{"formula": "trigonal Ru2CoNi3", "sg": "#156", "xc": "PET-OMat-S (machine-learned potential)", "volume [Å³ per atom]": 12.1}
{"formula": "monoclinic MgCd3SeTe3", "sg": "#8", "xc": "PET-MAD-S 1.6+D3(BJ) (machine-learned potential)", "volume [Å³ per atom]": 32.6}
{"formula": "rhombohedral CoNi2Al2", "sg": "#166", "xc": "r2SCAN", "volume [Å³ per atom]": 11.8}
{"formula": "rock-salt cadmium(II) telluride", "sg": "#225", "xc": "PBEsol+SOC", "volume [Å³ per atom]": 27.0, "measured": "CdTe (F-43m): volume = 34.01 Å³/atom (diffraction)"}
{"formula": "cubic VCr3Pt12", "sg": "#229", "xc": "SevenNet-l3i5 (machine-learned potential)", "volume [Å³ per atom]": 15.1}
{"formula": "orthorhombic TiNiAs", "sg": "#62", "xc": "r2SCAN", "volume [Å³ per atom]": 13.6}
{"formula": "monoclinic Ca2Ti2SnO8", "sg": "#12", "xc": "HSE06", "volume [Å³ per atom]": 12.9}
{"formula": "orthorhombic In2BiS", "sg": "#70", "xc": "r2SCAN", "volume [Å³ per atom]": 26.7}
{"formula": "orthorhombic FeCuIr4Al8", "sg": "#47", "xc": "r2SCAN", "volume [Å³ per atom]": 14.5}
{"formula": "orthorhombic MgHf4TiNi6", "sg": "#44", "xc": "r2SCAN", "volume [Å³ per atom]": 15.1}
{"formula": "LiCuZnHfS4", "sg": "P222", "xc": "vdW-DF3-opt2", "volume [Å³ per atom]": 20.3}
{"formula": "rhombohedral magnesium gallium oxide", "sg": "#160", "xc": "PBEsol", "volume [Å³ per atom]": 10.3}